DFT results

Within r2SCAN+D3(BJ)-ATM, rhombohedral K3Na3Sb2AsH3 in No. 146 (remark: doubtful: it includes the strain energy of another functional's geometry) is found to have a formation energy from the elements of -0.40 eV per atom.

In2Al4As3PSb2 in C2 was studied in TPSS (remark: doubtful: it includes the strain energy of another functional's geometry), where its formation energy from the elements equals -0.28 eV per atom.

rhombohedral RbLuSe2 in No. 166 was studied in DFT (LDA), where its formation energy from the elements equals -1.72 eV per atom.

cubic MgZrAuPd in No. 216 was studied in DFT-PBEsol, where its formation energy from the elements equals -0.65 eV per atom.

Within PET-OMAD-S (machine-learned potential), tetragonal Ti2Ta5Mo in No. 139 is found to have a formation energy from the elements of -0.01 eV per atom.

orthorhombic Ga3BP3Sb in No. 38 was studied in MACE-MPA-0 (machine-learned potential), where its formation energy from the elements equals -0.02 eV per atom.

tetragonal Ti2ZnIn in No. 123 was studied in RPA@r2SCAN, where its formation energy from the elements equals -0.21 eV per atom.

Within DFT (LDA), trigonal NbWSSe3 in No. 156 (remark: doubtful: it includes the strain energy of another functional's geometry) is found to have a formation energy from the elements of -0.83 eV per atom.

In the lab, AuSn (P63/mmc) shows a formation enthalpy of -30.5 kJ/mol (at 273 K, by metal solution calorimetry). Within PET-OMAD-S (machine-learned potential), AuSn in Fm-3m is found to have a formation energy from the elements of -0.09 eV per atom.

Within DFT (r2SCAN), orthorhombic Hf3TaCN3 in No. 25 is found to have a formation energy from the elements of -1.56 eV per atom.

CsCuS in Cmcm was studied in DFT-PBEsol, where its formation energy from the elements equals -0.77 eV per atom.

Within DFT-PBEsol, tetragonal HfPt4 in No. 87 is found to have a formation energy from the elements of -0.74 eV per atom.

orthorhombic PbGe5C2 in No. 25 was studied in DFT-PBEsol, where its formation energy from the elements equals 0.55 eV per atom.

trigonal BaLaGa2Ge2 in No. 164 was studied in DFT (r2SCAN), where its formation energy from the elements equals -0.74 eV per atom.

monoclinic Hf2TaReS4Se4 in No. 12 was studied in rVV10, where its formation energy from the elements equals -0.97 eV per atom.

Within hybrid DFT (HSE06), Zr3Si4C7 in R3m is found to have a formation energy from the elements of -0.07 eV per atom.

orthorhombic Sc2Pd2LiAu in No. 38 was studied in PET-MAD-S 1.6 (machine-learned potential), where its formation energy from the elements equals -0.75 eV per atom.

orthorhombic La2Cu2Sn in No. 71 was studied in optB88-vdW (remark: doubtful: it includes the strain energy of another functional's geometry), where its formation energy from the elements equals -0.47 eV per atom.

orthorhombic Ta2VIr3Rh3Zn3 in No. 44 was studied in hybrid DFT (HSE06), where its formation energy from the elements equals -0.71 eV per atom.

Within r2SCAN-L, Ba2ZrS2Te2 in I4/mmm (remark: doubtful: it includes the strain energy of another functional's geometry) is found to have a formation energy from the elements of -1.97 eV per atom.

Within vdW-DF-cx, rhombohedral Sr2Pd3Ge in No. 166 (remark: doubtful: it includes the strain energy of another functional's geometry) is found to have a formation energy from the elements of -0.70 eV per atom.

monoclinic Ga3P2Sb in No. 8 was studied in hybrid DFT (HSE06), where its formation energy from the elements equals -0.36 eV per atom.

Within DFT (LDA), Ag2GaAlO4 in P-3m1 (remark: doubtful: it includes the strain energy of another functional's geometry) is found to have a formation energy from the elements of -1.90 eV per atom.

CsCaAt3 in P63/mmc was studied in DFT (r2SCAN), where its formation energy from the elements equals -1.87 eV per atom.

Within MS0, monoclinic SrH4O2BrCl in No. 8 is found to have a formation energy from the elements of -1.53 eV per atom.

Experiment gives CaF2 (fluorite, Fm-3m) a formation enthalpy of -1215 kJ/mol (298 K). Within PBEsol+D3, PbCl2-type CaF2 is found to have a formation energy from the elements of -4.27 eV per atom.

Experiment gives CaWO4 (I41/a) a formation enthalpy of -387 kcal/mol (298 K). tetragonal CaWO4 in No. 88 was studied in WC (remark: doubtful: it includes the strain energy of another functional's geometry), where its formation energy from the elements equals -2.70 eV per atom.

Y2InSi in Amm2 was studied in optB88-vdW (remark: doubtful: it includes the strain energy of another functional's geometry), where its formation energy from the elements equals -0.64 eV per atom.

Cu2ZnSnS2Se2 in Fmm2 was studied in DFT (r2SCAN), where its formation energy from the elements equals -0.52 eV per atom.

Within MS0, tetragonal InB3P2Sb2 in No. 115 is found to have a formation energy from the elements of 0.21 eV per atom.

monoclinic Ir2CuZn in No. 12 was studied in PET-OMat-S (machine-learned potential), where its formation energy from the elements equals -0.04 eV per atom.

Within MS2, Sc3Au2Sn3 in P-62m (remark: doubtful: it includes the strain energy of another functional's geometry) is found to have a formation energy from the elements of -0.75 eV per atom.